Simulation summary

monoclinic B$_3$PAsSb (Cm) / LDA / harmonic average of the effective mass of holes over crystal directions 0.255 m₀
hexagonal BaO (P6$_3$mc), on the lattice of PbO / rVV10 (remark: without LO-TO splitting) / ω$_{max}$(Γ) 395 cm-1 [experimental value: unstrained BaO (Fm-3m): highest zone-centre phonon 146 cm⁻¹ (infrared TO mode)]